When α-tungsten hexachloride is calculated with optB86b-vdW, the cell volume per atom is 25 Å³/atom. When it is measured, the volume is 25.50 Å³/atom (diffraction).

We ran r2SCAN+D3 on ZrSi2 (space group Cmcm) and found that its cell volume per atom is 16 Å³/atom. Experiment gives ZrSi2 (Cmcm) a volume of 16.71 Å³/atom (diffraction).

When Ba$_{3}$V$_{4}$O$_{13}$ (space group C2/c, No. 15) is calculated with DFT (LDA), the cell volume per atom is 16 Å³/atom. When Ba3V4O13 (C2/c) is measured, the volume is 16.68 Å³/atom (diffraction).

We ran AM05 on palmierite-type strontium phosphate and found that its cell volume per atom is 13 Å³/atom. In experiments on it, the volume is 12.69 Å³/atom (diffraction).

When rock-salt EuS (space group Fm-3m) is calculated with DFT (LDA), the cell volume per atom is 23 Å³/atom. When EuS (Fm-3m) is measured, the volume is 26.58 Å³/atom (diffraction).

When NaClO3 (space group P213) is calculated with DFT (LDA), the cell volume per atom is 13 Å³/atom. In experiments on it, the volume is 14.05 Å³/atom (diffraction).

When B2 YIr is calculated with DFT (LDA), the cell volume per atom is 19 Å³/atom. When it is measured, the volume is 19.65 Å³/atom (diffraction).

When delafossite PdCrO$_{2}$ is calculated with RPBE, the cell volume per atom is 12 Å³/atom.

We ran vdW-DF-cx on scandium chloride (space group R$\bar{3}$, No. 148) and found that its cell volume per atom is 26 Å³/atom. Experiment gives it a volume of 26.11 Å³/atom (293 K, diffraction).

When celestite (strontium sulfate) is calculated with SCAN, the cell volume per atom is 13 Å³/atom. Measurements on it find a volume of 12.83 Å³/atom (diffraction).

We ran PBE+D3 on epsilon-Cu$_{3}$Sn (space group Cmcm, No. 63) and found that its cell volume per atom is 14 Å³/atom. As measured, it has a volume of 14.29 Å³/atom (293 K, diffraction).

We ran SCAN on tetragonal zirconium trialuminide and found that its cell volume per atom is 17 Å³/atom. As measured, it has a volume of 17.28 Å³/atom (diffraction).

When Mn$_{3}$Sn (space group P6$_{3}$/mmc, No. 194) is calculated with B3LYP, the cell volume per atom is 19 Å³/atom. In the lab, Mn3Sn (P63/mmc) shows a volume of 15.77 Å³/atom (diffraction).

We ran B3LYP on cobalt monoboride (space group Pnma, No. 62) and found that its cell volume per atom is 8 Å³/atom. Experimentally, it has a volume of 7.86 Å³/atom (diffraction).

When cesium carbonate (space group P2$_{1}$/c, No. 14) is calculated with optB86b-vdW, the cell volume per atom is 21 Å³/atom. In experiments on it, the volume is 21.21 Å³/atom (diffraction).

When NaInTe$_{2}$ (space group I4/mcm, No. 140) is calculated with r2SCAN+D4, the cell volume per atom is 31 Å³/atom. In the lab, it shows a volume of 31.53 Å³/atom (diffraction).

When copper iron sulfide (space group I$\bar{4}$2d, No. 122) is calculated with rVV10, the cell volume per atom is 18 Å³/atom. When CuFeS2 (I-42d) is measured, the volume is 18.22 Å³/atom (diffraction).

We ran DFT (LDA) on Sr$_{2}$ZnSn$_{2}$OS$_{6}$ (space group P$\bar{4}$2$_{1}$m, No. 113) and found that its cell volume per atom is 23 Å³/atom.

When orthorhombic gadolinium aluminate is calculated with HSEsol, the cell volume per atom is 10 Å³/atom. When it is measured, the volume is 10.38 Å³/atom (295 K, diffraction).

When half-Heusler MnNiSb is calculated with PBE+U, the cell volume per atom is 18 Å³/atom. Measurements on it find a volume of 17.16 Å³/atom (diffraction).

We ran DFT (PBE) on magnesium thiogallate (space group C2/c, No. 15) and found that its cell volume per atom is 22 Å³/atom. Measurements on it find a volume of 20.81 Å³/atom (diffraction).

We ran HSE06+D3 on TlSe-type thallium indium diselenide and found that its cell volume per atom is 27 Å³/atom. In the lab, TlInSe2 (I4/mcm) shows a volume of 27.77 Å³/atom (diffraction).

We ran rVV10 on orthoferrite SmFeO3 (space group Pnma) and found that its cell volume per atom is 12 Å³/atom. Experiment gives it a volume of 11.63 Å³/atom (diffraction).

When fergusonite samarium niobate is calculated with DFT (PBEsol), the cell volume per atom is 13 Å³/atom.